DFT results

formula & space group & functional & volume [Å³/atom] & experimental value \\
\hline
rhombohedral W2SeS3 & R3m & r²SCAN+rVV10 & 19 & - \\
CaAu2O2 & I41/amd & r²SCAN+rVV10 & 16 & - \\
RbNaLiAlAs2 & Pbcm & HSE06+D3 & 22 & - \\
rhombohedral Ga2Al2Ge4TeSe3 & R3m & r²SCAN+rVV10 & 25 & - \\
cubic Li5Al3Se6I2 & I-43m & r²SCAN+rVV10 & 24 & - \\
LiMgN & F-43m & hybrid DFT (HSE06) & 10 & - \\
cubic Li5AlH2F6 & P4_332 & PBE0 & 10 & - \\
AgAl5S8 & Pmma & r²SCAN+rVV10 & 18 & - \\
monoclinic SbTe2 & C2/m & r²SCAN+D4 & 34 & - \\
Ta5W17GaTe & I4mm & DFT (r2SCAN) & 17 & - \\
monoclinic CsAgHfTeS2 & P2_1/m & DFT (r2SCAN) & 28 & - \\
orthorhombic Ag9Au17Bi & Imm2 & DFT (PBEsol) & 17 & - \\
trigonal NaMg2Zr5N4 & P-3m1 & DFT (r2SCAN) & 16 & - \\
Li2ZnSnTe4 & I-4 & r²SCAN+rVV10 & 31 & - \\
hexagonal GaTe & P63/mmc & r²SCAN+rVV10 & 30 & GaTe (C2/m): volume = 29.94 Å³/atom (diffraction) \\
triclinic Li11GaMo6O24 & P1 & hybrid DFT (HSE06) & 14 & - \\